Task: estimate the hybrid DFT (HSE06) result for PbHgSe<sub>2</sub> (No. 26).
Answer: theoretical smallest direct gap 1.777 eV and median energy of the optical transitions 4.692 eV

Task: estimate the DD-r²SCANH result for Mg<sub>2</sub>SeS (No. 115) (uniaxial strain ∥ [100]: -3%).
Answer: theoretical smallest direct gap 4.606 eV

Task: estimate the PBE0 result for Zn<sub>2</sub>LiGaSe<sub>4</sub> (No. 38).
Answer: theoretical smallest direct gap 1.867 eV and median energy of the optical transitions 7.195 eV

Task: estimate the HSE06+D3 result for C5H3BrN2Te2 (P1) (at 4 GPa).
Answer: theoretical smallest direct gap 1.738 eV and hole mass (harmonic mean over directions) 0.431 m_e

Task: estimate the hybrid DFT (HSE06) result for SrB<sub>2</sub>O<sub>4</sub> (No. 66) (constrained to the CaB<sub>2</sub>O<sub>4</sub> lattice).
Answer: theoretical smallest direct gap 7.633 eV and median energy of the optical transitions 16.32 eV

Q: What does DFT (r2SCAN) give for Ag<sub>4</sub>Ge<sub>2</sub>S<sub>4</sub>TeSe (No. 8) (+2% biaxial (001) strain at constant perpendicular cell length)?
A: The theoretical smallest direct gap is 0.731 eV.

Task: estimate the DFT-PBEsol result for CsAg2TlSe2 (P-3m1) (remark: doubtful: the gap is so narrow that the bands may be crossed or inverted).
Answer: theoretical smallest direct gap 0.081 eV

Task: estimate the hybrid DFT (HSE06) result for Tl2SnBr6 (Fm-3m) (on the lattice of Tl2SnCl6).
Answer: theoretical smallest direct gap 1.826 eV

Task: estimate the RS-DDH result for AlB4N5 (I-4m2) (-1.5% biaxial strain in the (100) plane, other dimensions held).
Answer: theoretical smallest direct gap 5.616 eV

Q: What does r²SCAN+D3(BJ) give for beta-InSe (No. 194)?
A: The theoretical smallest direct gap is 0.863 eV.
In experiments on it, the band gap is 1.34 eV (as the energy of the lowest free exciton, at 17 K, by optical absorption, on a single crystal).

Q: What does HSE12s give for chalcopyrite CuAlTe<sub>2</sub> (uniaxial strain ∥ [100]: -1.6%)?
A: The theoretical smallest direct gap is 2.365 eV.
Measurements on unstrained CuAlTe2 (I-42d) find a band gap of 2.06 eV.

Q: What does SCAN0 give for Be<sub>4</sub>ZnS<sub>5</sub> (No. 119)?
A: The theoretical smallest direct gap is 5.047 eV.

Task: estimate the DFT (LDA) result for Mg3WO6 (R3).
Answer: theoretical smallest direct gap 3.432 eV

Q: What does HSE06+D3(BJ) give for C<sub>2</sub>I<sub>4</sub>O<sub>2</sub>Pt<sub>2</sub> (No. 15) (+1.6% biaxial (010) strain at constant perpendicular cell length)?
A: The theoretical smallest direct gap is 2.639 eV.

Task: estimate the DD-r²SCANH result for scheelite LiLuF<sub>4</sub>.
Answer: theoretical smallest direct gap 13.18 eV and median energy of the optical transitions 18.96 eV
When it is measured, the band gap is 10.4 eV (scheelite, single crystal).

Q: What does optB86b-vdW give for Hg<sub>2</sub>Cd<sub>4</sub>S<sub>3</sub>Se<sub>3</sub> (No. 156) (under an applied pressure of 3 GPa) (remark: doubtful: the gap is so narrow that the bands may be crossed or inverted)?
A: The theoretical smallest direct gap is 0.043 eV.

Task: estimate the hybrid DFT (HSE06) result for Cd<sub>3</sub>Zn<sub>5</sub>Se<sub>4</sub>Te<sub>4</sub> (No. 160) (uniaxial strain ∥ [0001]: -2.25%).
Answer: theoretical smallest direct gap 1.037 eV

Task: estimate the hybrid DFT (HSE06) result for MgHg4S4Se (Imm2).
Answer: theoretical smallest direct gap 0.792 eV

Q: What does hybrid DFT (HSE06) give for BeMg<sub>3</sub>S<sub>2</sub>Te<sub>2</sub> (No. 160)?
A: The theoretical smallest direct gap is 2.352 eV.

Task: estimate the hybrid DFT (HSE06) result for Pb<sub>4</sub>SSe<sub>2</sub>Te (No. 22) ((110)-plane biaxial strain: +3%).
Answer: theoretical smallest direct gap 0.541 eV, energy relative to the unstrained cell 14.83 meV/atom and mean in-plane stress, positive in tension 2.522 GPa

Task: estimate the RS-DDH result for CuAlC<sub>4</sub>N<sub>4</sub> (No. 215).
Answer: theoretical smallest direct gap 6.096 eV

Q: What does PBEsol+D3(BJ) give for C<sub>5</sub>H<sub>12</sub>O<sub>4</sub> (No. 82) (under an applied pressure of 2 GPa)?
A: The theoretical smallest direct gap is 5.206 eV.

Q: What does rMGGAC give for Ba2SnOS3 (Immm)?
A: The theoretical smallest direct gap is 1.588 eV.

Task: estimate the rVV10 result for C<sub>12</sub>H<sub>28</sub>NiP<sub>2</sub>Se<sub>4</sub> (No. 14) (under an applied pressure of 4.5 GPa) (remark: doubtful: the cell isn't fully relaxed).
Answer: theoretical smallest direct gap 0.959 eV

Q: What does evGW0@r²SCAN give for Ge<sub>6</sub>S<sub>2</sub>SeTe<sub>3</sub> (No. 12)?
A: The theoretical smallest direct gap is 0.243 eV.

Q: What does hybrid DFT (HSE06) give for YRhH<sub>6</sub> (No. 166) (uniaxial strain ∥ [0001]: -1%)?
A: The theoretical smallest direct gap is 3.023 eV, the energy relative to the unstrained cell is 0.359 meV/atom and the uniaxial stress, positive in tension is -1.183 GPa.

Task: estimate the r²SCAN0 result for α-CsReO4 (I41/amd) (at 2 GPa).
Answer: theoretical smallest direct gap 6.743 eV

Task: estimate the HSE06@PBE result for KNaTa<sub>2</sub>O<sub>6</sub> (No. 38).
Answer: theoretical smallest direct gap 4.199 eV

Task: estimate the M06-SX result for PbNb<sub>2</sub>O<sub>6</sub> (No. 51).
Answer: theoretical smallest direct gap 4.190 eV and median energy of the optical transitions 7.284 eV

Task: estimate the GW (G₀W₀@HSE06) result for C<sub>10</sub>H<sub>10</sub>Fe (No. 14).
Answer: theoretical smallest direct gap 5.458 eV

Q: What does r²SCAN0 give for LiAg2VS3Se (Cm)?
A: The theoretical smallest direct gap is 2.483 eV.

Q: What does rVV10 give for C<sub>6</sub>H<sub>16</sub>O<sub>14</sub> (No. 2)?
A: The theoretical smallest direct gap is 5.056 eV.